With PBEsol, we obtain for the (100) surface of collapsed tetragonal CaFe2As2 [I4/mmm] (3.9 Å film) (remark: doubtful) a mean NN distance of 2.373 Å, a slab thickness between the outermost nuclei of 2.838 Å and a minimum distance between any two atoms of 2.280 Å.

With rVV10, we obtain for Pt3TeSe5 [P3m1] (remark: doubtful: it includes the strain energy of another functional's geometry) a formation enthalpy of -0.33 eV per atom.

Calculations on K3SO2 [P3] with PBE yield a volume per atom of 23.2 Å³ per atom.

With HSEsol, we obtain for indium-site cadmium in AlGaInAs3 [Pmm2] (1 in every 4 substituted) a computed width of the largest electronic gap close to E_F of 0.858 eV and a computed energy separation between the highest filled and lowest empty states of 0.000 eV.

With TPSS, we obtain for ZrSnS4 [Imma] a CBM effective mass of 0.48 m0.

With LDA, we obtain for the (010) surface plane of ordered Ga0.5Al0.5Sb [Cm] (5.6 Å slab) a computed E_g of 0.00 eV.

With PBE0@PBE, we obtain for an ultrathin sheet of 3R-tungsten(IV) sulfide (2-layer-thick film) (remark: doubtful) an ionization potential (IP) of 5.79 eV. In the lab, WS2 (R3m) shows an ionisation energy of 5.74 eV (film, 1 layer).

With r2SCAN, we obtain for germanium-site arsenic in Y4Ge3 [I-43d] (doped with 8.33% arsenic) a lattice parameter a of 8.832 Å, an avg. dopant–NN distance (8 neighbors) of 3.077 Å and a ΔV_atom/V_atom of -0.422 %.

With PBEsol, we obtain for AlCuNi2 [Pmm2] a density of electronic states g(E) within roughly 0.2 eV on either side of the Fermi level of 0.544 states/eV per atom, a Fermi-surface average of v_F of 3.940 10⁵ m/s, an isotropic shear modulus μ (Hill approximation) of 71.25 GPa, an isotropic Young's modulus in the Voigt–Reuss–Hill (VRH) scheme of 188.4 GPa, a Poisson's ratio (Hill) of 0.322 and a polycrystalline longitudinal sound velocity of 5.978 km/s.

Calculations on the (0001) surface of hcp Fe [P63/mmc] (7.6 Å film) with LDA (remark: doubtful) yield a density of electronic states g(E) within roughly 0.2 eV on either side of the Fermi level of 1.586 states/eV per atom.

Calculations on an ultrathin sheet of MgP2SnS6 [C2] (2-layer-thick film) with rev-vdW-DF2 yield an energy of cleavage of 0.26 J/m².

With PBE+rVV10L, we obtain for the (10-10) surface plane of NiAs-type nickel bismuthide (14.5 Å slab) a workfunction of 4.20 eV.